Simulation summary

* tetragonal La2K2Si3O10 [#139]: PBEsol (remark: without LO-TO splitting) ω_max(Γ) 1023 cm-1
* trigonal lanthanum scandate [#156]: PBE formation energy per atom -3.3 eV atom⁻¹
* tetragonal Ni7FeMn6 [#123], under biaxial strain of -4.5% in the (001) plane: PBE unit-cell parameter a 2.798 Å, c lattice constant 21.99 Å, mass density 7.678 g/cc, mean nearest-neighbour distance 2.524 Å, smallest first-neighbour distance of iron 2.504 Å, d_max from Fe to its first coordination shell 2.504 Å
* rhombohedral ordered AlAs0.5Sb0.5 [#160]: optB88-vdW formation energy per atom -0.4 eV atom⁻¹
* tetragonal Ga3PSb2 [#119]: PBEsol G_H 35.65 GPa, modulus of elasticity (Hill average) 89.18 GPa, elastic stiffness c11 113.6 GPa, elastic stiffness c12 22.77 GPa, elastic stiffness c13 42.55 GPa, elastic stiffness c33 93.63 GPa
* orthorhombic Cr3CuAgO7 [#69]: PBE+U formation energy per atom -1.6 eV atom⁻¹
* Nd2Ni7P4 [Pmn21]: PBE unit-cell parameter a 3.756 Å, unit-cell parameter b 9.233 Å, c lattice constant 10.43 Å; vs experiment: a = 3.759, b = 9.238, c = 10.413 Å (diffraction, on the paper's own axes)
* orthorhombic ordered MoS1.5Se0.5 [#31]: rev-vdW-DF2 theoretical direct band gap 1.359 eV
* LaAlInN3 [P3m1]: GW (G₀W₀@PBE) theoretical direct band gap 1.053 eV
* SnCrTe3, 2D form: PBE net spin moment 0.6 μB/atom
* rhombohedral AgAuI2 [#160]: HSE06 theoretical band gap 1.3 eV
* fluorite-type tin dioxide: PW91 formation energy per atom -1.4 eV atom⁻¹; vs experiment: SnO2 (tetragonal, P42/mnm): formation enthalpy -581 kJ/mol (293 K)
* tetragonal Al2GaScP4 [#123]: SevenNet-0 (machine-learned potential) formation energy per atom -0.6 eV atom⁻¹
* β-quartz silica, under biaxial strain of +3% in the (0001) plane: PET-MAD-S 1.6 (machine-learned potential) mean atomic volume 14 Å3/atom; vs experiment: unstrained SiO2 (P6222): volume 13.23 Å³/atom (diffraction)
* cubic ordered Ga0.25Al0.75N [#215], under 12 GPa: GW (G₀W₀@PBE) theoretical band gap 4.9 eV; vs experiment: Ga0.25Al0.75N (alloy, wurtzite, P63mc): band gap 5.25 eV (film, 300 K, deep-UV photoluminescence)
* cubic Al2NiNb [#225], under 4.5 GPa: PBE mean atomic volume 14 Å3/atom
* zinc-blende indium nitride, under biaxial strain of -1.6% in the (001) plane: PBEsol energy difference ΔE with respect to the unstrained lattice 3.621 meV atom⁻¹, average in-plane normal stress (+ tensile, − compressive) -2.258 GPa
* orthorhombic ordered Ge0.375Si0.625 [#25], under biaxial strain of +2% in the (001) plane: GFN1-xTB (tight binding) mean atomic volume 23 Å3/atom
* cubic zinc telluride [#216], under biaxial strain of +1% in the (001) plane, other dimensions fixed: PBE theoretical band gap 1.0 eV; vs experiment: unstrained ZnTe (F-43m): band gap 2.2 eV (approximate)
* rhombohedral Ga2Zn2CdO6 [#160]: HSE03 theoretical direct band gap 1.549 eV
* trigonal Al4YBN6 [#156]: PBE mass density 3.668 g/cc, mean nearest-neighbour distance 1.853 Å, unit-cell parameter a 3.147 Å, c lattice constant 15.40 Å, average nearest-neighbor distance at the 4-coordinate Y site 2.166 Å
* hexagonal TlFe3Te3 [#176], +1.6% uniaxial deformation along [0001]: LDA mean density of states in a window of roughly ±0.4 eV centred on E_F 0.705 states/eV per atom, DOS spin polarization near E_F 38.22 %, largest atomic spin magnetic moment 2.026 μ_B
* monoclinic Nb2TaN3 [#11]: r²SCAN mean density of states in a window of roughly ±0.4 eV centred on E_F 0.391 states/eV per atom
* tetragonal FePt [#123], lattice fixed to that of NiFe: PBEsol mean nearest-neighbour distance 2.474 Å, average nearest-neighbor distance at the 12-coordinate Pt site 2.480 Å
* hexagonal ordered Ag3P0.5As0.5 [#187]: PBE unit-cell parameter a 4.601 Å, c lattice constant 8.182 Å, mass density 8.336 g/cc, mean nearest-neighbour distance 2.646 Å
* rhombohedral Zn5S2Se2Te [#160]: Stillinger-Weber (force field) mean atomic volume 23 Å3/atom
* orthorhombic AlGa3P3Sb [#25], lattice fixed to that of Ga3AlAs3Sb: LDA (remark: doubtful: the gap is so narrow that the bands may be inverted) CBM effective mass 0.04 m_e
* Al3GdSrO7 melilite [#35]: PBE+U theoretical E_g sampled on the k-grid (possibly larger than the full-zone gap, set to 0 when less than 0.1 eV) 4.14 eV
* monoclinic ordered PbSe0.6Te0.4 [#12], under biaxial strain of -0.8% in the (0001) plane: r²SCAN mean atomic volume 31 Å3/atom
* monoclinic MnSb2VO6 [#15]: r²SCAN net spin moment 0.6 μB/atom
* Sr3Bi2O8 [R-3m]: PBEsol (remark: without LO-TO splitting) ω_max(Γ) 716 cm-1
* rhombohedral Cd7S5Se2 [#160], +1% uniaxial deformation along [1-100]: PBEsol CBM effective mass 0.09 m_e